Computed values

At the SCAN level, Pb2NbO2(SeO3)2Cl (#4) shows a formation energy per atom of -1.57 eV per atom.
At the diffusion Monte Carlo level, dolomite (calcium magnesium dicarbonate) (structure relaxed at the r²SCAN level) shows an E_coh of 5.84 eV per atom.
According to B3LYP, chalcopyrite manganese germanium phosphide has an a of 5.688 Å and a cell parameter along the c axis of 10.821 Å.
At the OFR2 level, delta-tungsten monocarbide shows an isotropic modulus of rigidity of 285 GPa, a Young's modulus of a randomly oriented polycrystal of 690 GPa, an aggregate Poisson's ratio of 0.211, an elastic modulus C11 of 714 GPa, an elastic modulus C12 of 240 GPa and an elastic modulus C13 of 183 GPa. When it is measured, the shear modulus is 265 GPa, the Young's modulus is 669 GPa (hexagonal), the Poisson's ratio is 0.22 (hexagonal), the C11 is 720 GPa (single crystal, ultrasonic pulse-echo), the C12 is 254 GPa (single crystal, ultrasonic pulse-echo) and the C13 is 267 GPa (single crystal).
According to DFT-PBEsol, Na2Ti3O7 (P21/m) has a formation energy per atom of -2.83 eV per atom. Measurements on it find a formation enthalpy of -3479.8 kJ/mol (monoclinic, 298.15 K).
At the revPBE+D3 level, CaCu5-type lanthanum pentanickel shows a spin contribution to the Ni magnetic moment of 0.36 μ_B.
At the vdW-DF3-opt2 level, orthorhombic gadolinium orthoaluminate shows an elastic modulus C33 of 370 GPa, an elastic modulus C44 of 137 GPa and an elastic modulus C66 of 150 GPa.
At the BLYP level, MnNi (P4/mmm) (remark: in its own antiferromagnetic order) shows a magnetization M of 0.00 μB/atom.
According to DFT-r2SCAN, K2Au2SnS4 (#2) has a formation energy per atom of -0.80 eV per atom.
At the PBE+D3 level, defect chalcopyrite cadmium indium telluride shows a computed band gap of 0.83 eV. In the lab, CdIn2Te4 (I-4) shows a band gap of 1.15 eV (293 K, indirect, unpolarized, optical absorption).
At the DFT-PBEsol level, tetragonal CsAuBr3 perovskite (I4/mmm) shows a formation energy per atom of -0.89 eV per atom.
At the vdW-DF-cx level, NbRh3 (Pm-3m) shows an isotropic modulus of rigidity of 163 GPa, a Young's modulus of a randomly oriented polycrystal of 410 GPa, an aggregate Poisson's ratio of 0.256, an elastic modulus C11 of 440 GPa, an elastic modulus C12 of 199 GPa and an elastic modulus C13 of 199 GPa.